Computed values

At the PBE+D3(BJ) level, ordered In0.75Ga0.25Se in P3m1 shows a unit-cell parameter a of 3.953 Å and a c of 16.66 Å. At the DFT (LDA) level, Bi substituting for Ti in Pb2ZrTiO6 in P4mm (1 in 4) shows a unit-cell parameter a of 4.022 Å, a c of 8.401 Å, an average distance from the dopant site to its 6 nearest neighbors of 2.174 Å and a ΔV_atom/V_atom of 4.184 %. According to DFT (r2SCAN), HfTi7Si8 in Pm has a unit-cell parameter a of 5.025 Å, a b-axis lattice constant of 3.649 Å and a c of 13.12 Å. At the DFT (PBE) level, Ca substituting for Y in CsY2CAs in P4mm (under +1% of biaxial strain in the (001) plane (on the ordered crystal's own axes), 8.33% Ca) shows a unit-cell parameter a of 4.844 Å, a c of 7.605 Å, an average distance from the dopant site to its 2 nearest neighbors of 2.639 Å and a ΔV_atom/V_atom of -0.002 %. According to DFT (PBE), half-Heusler TiCoSb has a unit-cell parameter a of 5.890 Å, a crystal density of 7.431 g/cm^3, a mean NN distance of 2.550 Å and a mean Sb–neighbor distance (4 nearest neighbors) of 2.550 Å. Experimentally, TiCoSb (F-43m) has a = 5.883 Å (C1b half-Heusler, X-ray powder diffraction). At the DFT (PBE) level, KBiS2 (potassium bismuth sulfide) in R-3m shows a unit-cell parameter a of 4.157 Å, a c of 22.36 Å, a crystal density of 4.647 g/cm^3, a mean NN distance of 2.959 Å and a minimum interatomic distance of 2.871 Å. In experiments on KBiS2 (R-3m), a = 4.13, c = 22.095 Å (293 K, synchrotron powder diffraction). At the DFT (PBEsol) level, a Cl dopant on a S site (ClS) (next to 1 Nb and 2 Ta) in a sheet of ordered Ta0.75Nb0.25S2 (1 in 24) shows a unit-cell parameter a of 6.596 Å, a distance between the outermost atomic planes of 3.182 Å, an average distance from the dopant site to its 3 nearest neighbors of 2.560 Å and a ΔA_atom/A_atom of -0.111 %. According to DFT (PBE), ZrGe2SiO8 in Pmmm has a unit-cell parameter a of 2.937 Å, a b-axis lattice constant of 6.486 Å, a c of 6.492 Å, a crystal density of 5.270 g/cm^3, a mean NN distance of 1.896 Å and a mean Ge–neighbor distance (6 nearest neighbors) of 1.939 Å. At the DFT (PBE) level, an As dopant on a Ge site (AsGe) in ordered Ge0.25Si0.75 in R3m (1 in 7) shows a unit-cell parameter a of 3.900 Å, a c of 19.19 Å, an average distance from the dopant site to its 4 nearest neighbors of 2.444 Å and a ΔV_atom/V_atom of -0.351 %. According to DFT (PBEsol), a Pb dopant on a Cd site (PbCd) in Ti-Cd compound TiCd in P4/nmm (5.56% Pb) has a unit-cell parameter a of 2.873 Å, a c of 8.910 Å, an average distance from the dopant site to its 12 nearest neighbors of 3.060 Å and a ΔV_atom/V_atom of 1.145 %. At the DFT (PBE) level, Ca substituting for Y in KYC4 in C2/m (1 in 6) shows a unit-cell parameter a of 8.281 Å, a b-axis lattice constant of 3.901 Å, a c of 7.659 Å, an average distance from the dopant site to its 6 nearest neighbors of 2.664 Å and a ΔV_atom/V_atom of 1.113 %. According to DFT (PBEsol), ordered SnS1.5Se0.5 in R-3m has a unit-cell parameter a of 7.468 Å, a c of 17.86 Å, a crystal density of 4.765 g/cm^3, a mean NN distance of 2.597 Å and a mean Se–neighbor distance (3 nearest neighbors) of 2.696 Å. At the DFT (PBEsol) level, LiAgCo2O4 in C2/m shows a unit-cell parameter a of 10.72 Å, a b-axis lattice constant of 2.855 Å, a c of 4.970 Å, a crystal density of 6.592 g/cm^3, a mean NN distance of 1.995 Å and a β angle of the conventional unit cell of 100.9 degrees. At the DFT (PBEsol) level, Ag in R-3m shows a unit-cell parameter a of 2.850 Å, a c of 21.29 Å, a crystal density of 10.76 g/cm^3, a mean NN distance of 2.850 Å and a minimum interatomic distance of 2.850 Å. As measured, Ag (cubic close-packed, Fm-3m) has a density of 10.5 g/cm³. At the DFT (PBE) level, PtPdSi4 (platinum palladium silicide) in R-3m shows a unit-cell parameter a of 4.368 Å, a c of 17.10 Å, a crystal density of 7.295 g/cm^3, a mean NN distance of 2.523 Å and a minimum interatomic distance of 2.517 Å. At the DFT (PBEsol) level, MnP-type PtSi shows a unit-cell parameter a of 5.584 Å, a b-axis lattice constant of 3.607 Å and a c of 5.912 Å. When it is measured, a = 5.577 Å (diffraction, on the paper's own axes). At the DFT (PBEsol) level, ZnSe in I-4m2 (under +1.2% of biaxial strain in the (001) plane) shows a unit-cell parameter a of 4.035 Å and a c of 5.563 Å. According to PBE+D3(BJ), a Re dopant on a Mo site (ReMo) in ordered W0.5Mo0.5S2 in P-3m1 (1 in 8) has a unit-cell parameter a of 3.150 Å, a c of 24.18 Å, an average distance from the dopant site to its 6 nearest neighbors of 2.391 Å and a ΔV_atom/V_atom of -0.341 %. At the PBE+D3(BJ) level, ordered WS1.5Se0.5 in P3m1 shows a unit-cell parameter a of 3.183 Å and a c of 12.28 Å. At the DFT (PBEsol) level, the Fe-Co-Pd-Ni compound Fe3CoPdNi in Amm2 shows a unit-cell parameter a of 3.565 Å, a b-axis lattice constant of 3.639 Å, a c of 10.75 Å, a crystal density of 9.326 g/cm^3, a mean NN distance of 2.484 Å and a minimum interatomic distance of 2.443 Å. According to DFT (PBEsol), Cd substituting for In (4-fold site) in In2GaAlO6 in Cm (1 in 6) has a unit-cell parameter a of 12.23 Å, a b-axis lattice constant of 3.185 Å, a c of 5.959 Å, an average distance from the dopant site to its 4 nearest neighbors of 2.155 Å and a ΔV_atom/V_atom of -0.419 %. According to DFT (PBE), the Nb-Mo compound NbMo in Cmmm has a unit-cell parameter a of 3.225 Å, a b-axis lattice constant of 4.595 Å, a c of 4.520 Å, a crystal density of 9.364 g/cm^3, a mean NN distance of 2.776 Å and a minimum interatomic distance of 2.776 Å. At the DFT (PBE) level, GeC in R-3m shows a unit-cell parameter a of 3.261 Å, a c of 16.55 Å, a crystal density of 5.533 g/cm^3, a mean NN distance of 1.793 Å and a mean Ge–neighbor distance (3 nearest neighbors) of 2.020 Å. At the DFT (PBE) level, a (100) film of MnVO4 (about 10 Å thick ({110} on the underlying tetragonal axes)) shows a unit-cell parameter a of 2.864 Å, a b-axis lattice constant of 6.438 Å, a mean NN distance of 1.851 Å and a distance between the outermost atomic planes of 8.848 Å. At the DFT (r2SCAN) level, VMo3N4 (vanadium molybdenum nitride) in P-3m1 shows a unit-cell parameter a of 2.835 Å and a c of 11.15 Å. According to DFT (PBE), an In dopant on a Zn site (InZn) (site 2 of 3) in BeZnO2 (beryllium zinc oxide) in P3m1 (16.7% In) has a unit-cell parameter a of 2.993 Å, a c of 15.29 Å, an average distance from the dopant site to its 4 nearest neighbors of 2.191 Å and a ΔV_atom/V_atom of 3.285 %. According to DFT (PBEsol), PbSiGe2 in R3m has a unit-cell parameter a of 4.168 Å, a c of 20.77 Å, a crystal density of 6.066 g/cm^3, a mean NN distance of 2.484 Å and a minimum interatomic distance of 2.392 Å. According to DFT (PBEsol), Ta substituting for Th in ThCr2Si2 in I4/mmm (1 in 5) has a unit-cell parameter a of 3.915 Å, a c of 10.45 Å, an average distance from the dopant site to its 16 nearest neighbors of 3.114 Å and a ΔV_atom/V_atom of -4.539 %. At the DFT (r2SCAN) level, Zn substituting for In in InGaSb2 in P3m1 (1 in 9) shows a unit-cell parameter a of 4.445 Å, a c of 7.358 Å, an average distance from the dopant site to its 4 nearest neighbors of 2.625 Å and a ΔV_atom/V_atom of -1.845 %. According to DFT (PBEsol), Co2NiSi6 (cobalt nickel silicide) in P-3m1 has a unit-cell parameter a of 3.771 Å and a c of 9.199 Å. At the rev-vdW-DF2 level, 2H-VTe2 shows a unit-cell parameter a of 3.589 Å, a c of 13.52 Å, a crystal density of 6.745 g/cm^3, a mean NN distance of 2.703 Å and a mean spacing of neighbouring layers of 6.758 Å. At the DFT (PBEsol) level, Zn2Mn3O8 (zinc manganese oxide) in P63mc shows a unit-cell parameter a of 5.726 Å and a c of 9.226 Å.